| Crystal | Space group | System | Theory | Result | measured |
|---|---|---|---|---|---|
| orthorhombic NiGe | Pnma | (110) surface, 8.7 Å film | optB86b-vdW | work function 4.64 eV | - |
| Al₃GaN₄ | Cc, #9 | B dopant on a Ga site, site fraction 1/4 | LDA | calculated widest DOS gap near the Fermi level E_F 3.189 eV; calculated E_gap (HOMO-LUMO) 3.189 eV | Al0.75Ga0.25N (alloy, wurtzite, P63mc): band gap = 5.25 eV (film, 300 K, deep-UV photoluminescence) |
| Y2Ni2Sn | - | (010) film, about 11 Å thick, with Au for the outermost Ni | PBEsol | work function 4.21 eV | - |
| AsPt₅Y | P4/mmm, #123 | neutral Pt-on-As antisite defect, 28-atom supercell | rev-vdW-DF2 | electronic density of states near the Fermi level (within about 0.4 eV) 0.422 states/eV per atom | - |
| GaGeTe₃ | P3̄1m, #162 | - | LDA | electronic density of states near the Fermi level (within about 0.4 eV) 0.317 states/eV per atom; Hill shear modulus 14.91 GPa; Young's modulus (Voigt–Reuss–Hill average) 38.18 GPa; c11 82.09 GPa; c12 29.63 GPa; c13 11.81 GPa | - |
| InGaSe2 | P3m1 | sheet, 3 layers | rev-vdW-DF2 | calculated lowest direct bandgap 0.757 eV | - |
| CaO₃ | - | (010)-cut slab, t ≈ 9 Å, outermost O atoms replaced with S | LDA | electron affinity χ 4.20 eV | - |
| NbTaVW | - | (110)-cut slab, ca. 11 Å thick | HSE06 | work function 4.83 eV | - |